DFT results

- In2ScAlN4 (space group No. 8): PET-OMat-S (machine-learned potential) frequency of the lowest Γ-point optical mode (negative values denote imaginary frequencies) 93.78 1/cm
- ZnAg2Sn (space group No. 225): DFT (PBEsol) volume 18.2 A^3/atom
- δ-WN: optB88-vdW density of states N(E) averaged over approximately E_F ± 0.2 eV 0.524 states/eV per atom, average Fermi velocity 6.916 10⁵ m/s
- ZrMoO5 (space group Pm), -0.5% biaxial strain in the (010) plane: revPBE directionally averaged hole effective mass (harmonic mean) 1.941 m_0, strain energy per atom 0.624 meV atom⁻¹, mean in-plane stress (negative in compression) -1.414 GPa
- Sn2GeTe3 (space group P-3m1), +3.6% shear strain between [1-100] and [11-20]: DFT (PBE) strain energy per atom 4.212 meV atom⁻¹, shear component of the stress tensor 1.199 GPa
- MgO (space group Fm-3m): DFT (PBE) VRH shear modulus G 119.9 GPa, VRH Young's modulus 285.0 GPa, second-order elastic constant C11 275.1 GPa, second-order elastic constant C12 91.10 GPa, second-order elastic constant C44 143.2 GPa [lab value: shear modulus 130.8 GPa, Young's modulus 310 GPa (NaCl type, polycrystal), C11 297 GPa (rocksalt, 298 K), C12 92 GPa (single crystal), C44 155 GPa (rocksalt (cubic periclase), single crystal, 300 K, Brillouin light scattering)]
- BN (space group No. 194), starting from the NiAs-type structure: DFT (PBEsol) (remark: doubtful: it includes the strain energy of another functional's geometry) energy difference ΔE with respect to the wurtzite phase 1688 meV atom⁻¹
- Pb2HfTiO6 (space group No. 25): LAK (remark: doubtful: it includes the strain energy of another functional's geometry) E_form -2.81 eV/atom
- AgAuO (space group No. 67), +2.4% uniaxial strain parallel to [100]: DFT (PBEsol) maximum first-shell Au–neighbour separation r_max 1.997 angstrom, mean transverse strain ε_trans -1.023 %
- Sb4Se3S3 (space group No. 31), under biaxial strain of -2.4% in the (010) plane, other dimensions fixed: DFT-LDA directionally averaged hole effective mass (harmonic mean) 1.012 m_0, strain energy per atom 10.85 meV atom⁻¹, mean in-plane stress (negative in compression) -3.125 GPa
- Pb2Pd3Ge (space group R-3m): DFT (PBEsol) density of states N(E) averaged over approximately E_F ± 0.2 eV 0.506 states/eV per atom
- NaBiTe2 (space group No. 43): LAK computed band gap 1.16 eV